Calculated properties

## In6WO12 (R-3)
r²SCAN results
ε_s: 35.8

## Cl6CuNa2Sb (#146)
r²SCAN+rVV10 results
remark: without LO-TO splitting
ω_max(Γ): 274 cm-1

## HfPbS3 (#62)
r²SCAN+rVV10 results
effective hole mass m_h* along the direction of largest mass: 2.12 mₑ
splitting between the top two valence bands at the VBM: 0.16 eV
minimum CB to CB+1 separation ΔE_min around the CBM: 0.00 eV
minimum energy spacing between the highest and second-highest valence bands near the band edge: 0.00 eV
absolute CBM offset between spin channels: 0.00 eV
abs(E_v↑ − E_v↓): 0.00 eV

## LiMgRh3Zn (P-6)
GGA-PBEsol results
electron-phonon resistivity at 300 K along the direction of highest conductivity: 13.76 μΩ-cm
ρ_max/ρ_min over crystal directions: 1.12
ρ_ph(77 K) from Ziman's resistivity formula: 2.39 μΩ-cm
phonon-limited TCR at 300 K: 0.36 % per K
electron momentum relaxation time at 300 K (Drude model): 20.5 fs
PBEsol plasma energy: 4.02 eV

## Zn17V6O32 (P-1)
r²SCAN results
mass density: 5.39 g/cc
energy relative to competing phases: 63 meV per atom
atomization energy per atom: 4.56 eV/atom

## TiNbB2Cl2 (P3m1), wavelength: 633, thickness: 10
GGA-PBEsol results
CIELAB chroma: 12
solar absorption efficiency of a flat surface: 52 %
daylight transmittance at a film thickness of 10 nm: 46 %
hyperbolic window width ΔE: 0.28 eV
reflectance difference between polarizations at 633 nm: 2 points

## BaSnSr (#129)
HSE results
computed band gap: 0.41 eV

## LiCu2Al (Fm-3m)
r²SCAN results
mass density: 5.39 g/cc
energy relative to competing phases: -12 meV per atom
atomization energy per atom: 3.45 eV/atom
N(E_F): 0.27 per eV per atom

## F2Ge (#19)
r²SCAN+rVV10 results
net spin moment: 0.00 Bohr magnetons per atom

## ZnC2N4H2 (#58)
r²SCAN+rVV10 results
E_form: -0.06 eV/atom

## Ca3Mg2P8 (#12)
r²SCAN results
ε_∞: 9.25

## LiPbSb (#131)
r²SCAN results
localised surface plasmon Q factor (−ε_1/ε_2) for 300 nm light: 2.40
reflectance R at λ = 300 nm: 72 %
daylight transmittance at a film thickness of 10 nm: 21 %

## CdP2Rb4 (#166)
r²SCAN+rVV10 results
E_form: -0.43 eV/atom

## BaBiO6SrTa (#4)
a calculation of effective masses (r²SCAN on HSE06's structure, without spin-orbit coupling) results
average effective mass of holes with the r²SCAN functional: 0.89 mₑ
electron density-of-states effective mass: 1.05 mₑ
electron effective mass in the lightest direction: 0.57 mₑ
largest principal value of the conduction-band effective mass tensor: 1.71 mₑ
splitting between the lowest and next conduction bands at the conduction band minimum: 0.21 eV
density of states effective mass of holes m_dh: 1.81 mₑ

## NaNdO6Ti2 (#26)
r²SCAN results
ε_s: 75.2
experiment: Na0.5Nd0.5TiO3 (alloy, perovskite, Pnma): static permittivity = 110 (ceramic, 298 K, at 2-3 GHz, nominal Na0.55Nd0.5TiO3 (excess Na), sintered at 1300 C, Hakki-Coleman dielectric resonator)

## BaPdSb2 (#63)
GGA-PBEsol results
ρ_max/ρ_min over crystal directions: 3.99
electron-phonon resistivity at 300 K along the direction of highest conductivity: 22.29 μΩ-cm
square-wire resistivity ρ (w = 8 nm, T = 300 K): 35.4 μΩ-cm

## AsNV3 (#63)
GGA-PBE results
E_form: -0.76 eV/atom

## AgO3Ta (#2)
HSE results
computed band gap: 3.36 eV

## NbSeI (F-43m)
optB86b-vdW results
remark: the magnetic order is undecided
maximum magnetic moment on an individual atom: 0.38 Bohr magnetons
magnetization: 0.07 T
energy change from FM to the most stable non-FM ordering: 0.0 meV per magnetic atom

## InNbS2 (#160)
r²SCAN results
net spin moment: 0.00 Bohr magnetons per atom

## C2HfN4 (#12)
r²SCAN+D4 results
cell volume per atom: 12.7 Å^3/atom

## rock-salt NaBr (Fm-3m)
r²SCAN+rVV10 results
computed lowest direct bandgap: 4.99 eV
experiment: band gap = 7.7 eV (single crystal)

## B2S4Sr (#97)
HSE results
computed lowest direct bandgap: 3.72 eV

## TaB2Se4 (P3m1)
r²SCAN results
E_form: -0.50 eV/atom

## CuGeY (#194)
r²SCAN results
mass density: 6.52 g/cc
energy relative to competing phases: -60 meV per atom
atomization energy per atom: 4.73 eV/atom
N(E_F): 0.31 per eV per atom

## NbRbS3 (#36)
r²SCAN+rVV10 results
electron density-of-states effective mass: 1.22 mₑ
electron effective mass in the lightest direction: 0.67 mₑ
largest principal value of the conduction-band effective mass tensor: 4.12 mₑ
splitting between the lowest and next conduction bands at the conduction band minimum: 1.11 eV
density of states effective mass of holes m_dh: 1.81 mₑ
effective hole mass m_h* along the direction of smallest mass: 1.16 mₑ

## Ga4GeS4Si (#160)
r²SCAN+D4 results
average electron effective mass: 0.49 mₑ

## F16Sm2Zr3 (#89)
r²SCAN results
E_form: -4.03 eV/atom

## beta-SSn
HSE06 with spin-orbit coupling where it matters results
average electron effective mass: 0.21 mₑ
experiment: SSn (orthorhombic, Pnma): electron mass = 0.45 m_e (density-of-states)

## Fe3GaPt2 (#65)
r²SCAN+rVV10 results
net spin moment: 1.55 Bohr magnetons per atom

## Cs3AuO (P63/mmc)
r²SCAN+rVV10 results
cell volume per atom: 35.6 Å^3/atom
experiment: volume = 37.49 Å³/atom (diffraction)

## Hg3Li2 (#127), wavelength: 300, thickness: 10
PBEsol, for the best-conducting or the mean polarisation results
lowest plasmon energy ħω_p (highest-conductivity or averaged polarization): 6.89 eV